{"formula": "NaLiTaVO6", "sg": "R3", "xc": "GLLB-SC", "hole mass (harmonic mean over directions) [m_e]": 2.958}
{"formula": "AlBi2FeO6", "sg": "P4/mmm", "xc": "PBE", "density of states within about 0.2 eV of the Fermi level [states/eV per atom]": 0.324, "spin polarisation near the Fermi level [%]": -57.69}
{"formula": "AlN8O6Si6Y3", "sg": "Cm", "xc": "PBEsol", "density [g/cm³]": 4.085, "mean distance to the nearest neighbour [Å]": 1.763, "lattice constant a [Å]": 10.57, "lattice constant b [Å]": 10.69, "lattice constant c [Å]": 4.824, "β of the conventional cell [°]": 92.39}
{"formula": "HgSO4", "sg": "Pmn21", "experiment": "band gap = 4.13 eV (298 K, UV-Vis-NIR transmittance)", "xc": "HSE06", "calculated band gap [eV]": 3.19}
{"formula": "MoSSe", "case": "sheet", "xc": "PET-OMAD-S (machine-learned potential)", "mean in-plane Young's modulus of the sheet [N/m]": 112.3}
{"formula": "AgF6MnRb2", "sg": "Fm-3m", "case": "[111] axis strained uniaxially by +0.8%", "xc": "PBEsol", "calculated band gap [eV]": 0.00}
{"formula": "Ga3P2N", "sg": "Cmc21", "case": "+2.4% uniaxial strain along [001]", "xc": "HSE06@PBE", "calculated band gap [eV]": 2.32}
{"formula": "O4SiZr", "sg": "P-4m2", "experiment": "O4SiZr (I41/amd): volume = 10.90 Å³/atom (diffraction)", "xc": "MACE-MPA-0 (machine-learned potential)", "volume [Å³ per atom]": 10.6}
{"formula": "ordered Sn0.5Si0.5TiO4", "sg": "Cmm2", "xc": "SevenNet-0+D3(BJ) (machine-learned potential)", "shear modulus (Hill average) [GPa]": 105.8, "Young's modulus (Hill average) [GPa]": 273.8, "Poisson's ratio (Hill average)": 0.294, "longitudinal speed of sound in a polycrystal [km/s]": 8.531, "transverse speed of sound in a polycrystal [km/s]": 4.606, "elastic Debye temperature [K]": 703.8}
{"formula": "InGa3N4", "sg": "P3m1", "xc": "PET-OMat-S (machine-learned potential)", "bulk modulus [GPa]": 147}
{"formula": "t-Te", "xc": "PBE", "lowest optical phonon at the zone centre (negative if imaginary) [cm⁻¹]": 82.00}
{"formula": "CuAgBr2", "sg": "R3m", "case": "-2% uniaxial strain along [0001]", "xc": "GLLB-SC", "calculated smallest direct gap [eV]": 2.065}